Compound & Symmetry & System & lab value & Functional & Remark & Result \\
\hline
MgRh2PdB & P4/mmm & - & - & r²SCAN & - & density of states within about 0.2 eV of the Fermi level 0.838 states/eV per atom; Drude plasma energy (mean over directions) 3.908 eV; Drude plasma energy (in the basal plane) 3.991 eV; Drude plasma energy (along c) 3.737 eV; resistivity times mean free path, ρλ (mean over directions) 10.50 10⁻¹⁶ Ω m²; resistivity times mean free path, ρλ (in the basal plane) 9.696 10⁻¹⁶ Ω m² \\
IrLaCa2Sr & P4/mmm, tetragonal & - & - & r²SCAN & - & resistivity times mean free path, ρλ (along c) 20.87 10⁻¹⁶ Ω m² \\
NiRuNb2 & P4/mmm, tetragonal & on the lattice of W2RuNi & - & HSE06 & without LO-TO splitting & highest zone-center phonon frequency 306 cm-1 \\
CdCa2As2 & Cmc2_1, orthorhombic & - & - & LDA & - & formation energy -1.00 eV/atom \\
CrGeN2 & P6_3/mmc, hexagonal & - & - & HSE06 & - & calculated band gap 0.00 eV \\
Cs2GeF2Cl4 & I4/mmm, tetragonal & +2% biaxial strain in the (001) plane & - & r²SCAN & - & calculated band gap 3.76 eV \\
CuAg & P6_3/mmc, hexagonal & - & - & PBEsol & - & lowest optical phonon at the zone centre (negative if imaginary) 92.07 cm⁻¹ \\
AuCu5Al2 & I4/mmm & - & - & PBEsol & - & formation energy -0.19 eV/atom \\
ordered CdSe0.5Te0.5 & I-42d, tetragonal & at 0.5 GPa & - & bond-order (force field) & - & lowest optical phonon at the zone centre (negative if imaginary) 71.88 cm⁻¹ \\
D019 SnFe3 & P6_3/mmc, hexagonal & +1% uniaxial strain along [1-100], other dimensions held & unstrained SnFe3 (P63/mmc): saturation moment per atom = 1.7 μB (single crystal, 2 K, SQUID magnetometry) & r²SCAN & - & net magnetic moment 2.00 μB/atom \\
WC-type zirconium monotelluride & - & -0.75% uniaxial strain along [11-20] & - & OFR2 & - & density of states within about 0.2 eV of the Fermi level 0.151 states/eV per atom; mean Fermi velocity 2.668 10⁵ m/s; energy relative to the unstrained cell 0.386 meV/atom; uniaxial stress, positive in tension -0.742 GPa \\
K2PCl5 & I4mm, tetragonal & - & - & SevenNet-l3i5 (machine-learned potential) & - & volume 29.3 Å³/atom \\